With DFT-PBE, we obtain for GdMgPt2 (space group P63/mmc) a shear modulus of 40.5 GPa and a Young's modulus of 108 GPa.
With r²SCAN+rVV10, we obtain for Be13Al (space group Fm-3c) a net moment of 0.00 μB per atom.
With r²SCAN+U, we obtain for the potassium cobalt oxide K₅Co₃O₈ (space group I-4) a density of 2.98 g/cm³ and an energy above competing phases of 85 meV/atom.
Calculations on the titanium ruthenium arsenide TiRuAs (space group Ima2) with r²SCAN+rVV10 yield an energy of formation of -0.81 eV per atom.
Calculations on Sn₆SiO₈ (space group F-43m) with DFT-HSE06 yield a theoretical least direct gap of 2.56 eV.
With HSEsol, we obtain for β-CsBiS2 (space group P21/c) an energy of formation of -0.81 eV per atom.
Calculations on KSnAs (space group P63mc) with DFT-PBE yield a net moment of 0.00 μB per atom.
Calculations on the copper gallium iodide CuGaI₄ (space group I-4) with DFT-HSE06 yield a theoretical least direct gap of 3.04 eV.
Calculations on Ca₃Y₄Te₅Cl₈ (space group C2/m) with DFT-r2SCAN yield a volume of 33.6 Å³ per atom.
Calculations on the Cr-Os-Cu compound CrOsCu (space group P-3m1) with DFT-PBE yield an energy of formation of 0.13 eV per atom.
When RbBr (Fm-3m) is measured, the formation enthalpy is -389.2 kJ/mol (298 K). With HSEsol, we obtain for rock-salt RbBr (space group Fm-3m) an energy of formation of -1.89 eV per atom.
With DFT-HSE06, we obtain for the cesium thallium calcium fluoride CsTlCa₂F₆ (space group Fm-3m) a theoretical band gap of 6.75 eV.
Calculations on Gd2HgO4 (space group P-3m1) with DFT-r2SCAN yield a largest atomic moment of 6.84 μB, a magnetisation of 0.00 T and a lead of parallel spins over the best other order of -3 meV per magnetic atom.
Experiment gives BaCoO3 (P-6m2) a volume of 13.11 Å³/atom (diffraction). With r²SCAN+U+rVV10, we obtain for 2H-BaCoO3 (space group P63/mmc) a volume of 13.0 Å³ per atom.
With DFT-r2SCAN, we obtain for the W-Co-Ir-Ga compound WCo₂Ir₄Ga (space group P4/mmm) a largest atomic moment of 1.70 μB, a magnetisation of 0.00 T and a size of the spin polarisation at Fermi level of 0.0 %.
Calculations on T2-Ta5SiB2 (space group I4/mcm) with DFT-PBE yield a density of 14.03 g/cm³, an energy above competing phases of -45 meV/atom, a cohesive energy of 7.89 eV/atom and a states at Fermi level of 0.33 per eV per atom.
With r²SCAN+rVV10, we obtain for Be₁₁C₄N₂ (space group Pm) a density of 2.44 g/cm³ and a cohesive energy of 5.42 eV/atom.
With r²SCAN+U, we obtain for Mn₃SiO₈ (space group P2) a theoretical least direct gap of 1.54 eV.
Calculations on the sodium vanadium oxide Na₂V₃O₅ (space group Cm) with r²SCAN+U yield a density of 4.43 g/cm³ and a states at Fermi level of 0.111 per eV per atom.
With r²SCAN+rVV10, we obtain for the barium strontium chloride Ba₂SrCl₆ (space group Immm) a volume of 30.8 Å³ per atom.
With G₀W₀@r²SCAN, we obtain for the strontium calcium iron oxide SrCaFe₂O₄ (space group I4/mmm) (start: r²SCAN) a band gap by G0W0 from r2SCAN of 1.07 eV, a least direct gap within one spin by G0W0 from r2SCAN of 1.31 eV, a splitting of the conduction edge between the spins by G0W0 from r2SCAN of 0.00 eV and a splitting of the valence edge between the spins by G0W0 from r2SCAN of 0.00 eV.
With DFT-r2SCAN, we obtain for KTcO(PO₄) (space group C2/c) an energy above competing phases of 37 meV/atom.
With DFT-r2SCAN, we obtain for the potassium cobalt selenide KCo₄Se₄ (space group Cmmm) a density of 4.75 g/cm³, a cohesive energy of 3.77 eV/atom and a states at Fermi level of 0.44 per eV per atom.
Calculations on the Pd-Pb-Bi compound PdPbBi₂ (space group Cmce) with DFT-r2SCAN yield a density of 11.37 g/cm³, an energy above competing phases of 33 meV/atom, a cohesive energy of 3.00 eV/atom and a states at Fermi level of 0.56 per eV per atom.
Calculations on the thallium titanium fluoride TlTi₂F₇ (space group Cmmm) with DFT-r2SCAN yield an energy of formation of -3.33 eV per atom.
Calculations on the lanthanum titanium osmium oxide LaTiOsO₆ (space group C2/m) with PET-OMat, Reuss's bound at 300 K, on a structure that the potential relaxed and DFT didn't yield a Reuss bulk modulus at 300 K by a learned potential of 149.9 GPa.
Calculations on LaAc3Fe4O12 (space group Im-3m) with DFT-HSE06 yield a density of 8.32 g/cm³.
As measured, Zn2P2S6 (C2/m) has a band gap of 3.5 eV. With DFT-HSE06, we obtain for Zn₂P₂S₆ (space group P-1) a theoretical band gap of 3.77 eV.
With DFT-r2SCAN, we obtain for Ag₂HgGeTe₄ (space group I-42m) a volume of 32.3 Å³ per atom.
With r²SCAN+rVV10, we obtain for TeI₂ (space group P-3m1) a density of 4.80 g/cm³, an energy above competing phases of 54 meV/atom and a cohesive energy of 1.86 eV/atom.
Calculations on the barium neodymium nickel oxide BaNd₂NiO₅ (space group Immm) with r²SCAN+rVV10 yield a shear modulus of 65 GPa and a Young's modulus of 168 GPa.
With DFT-r2SCAN, we obtain for Mn3In (space group I4/mmm) a density of 6.97 g/cm³, an energy above competing phases of -14 meV/atom, a cohesive energy of 3.06 eV/atom and a states at Fermi level of 0.55 per eV per atom.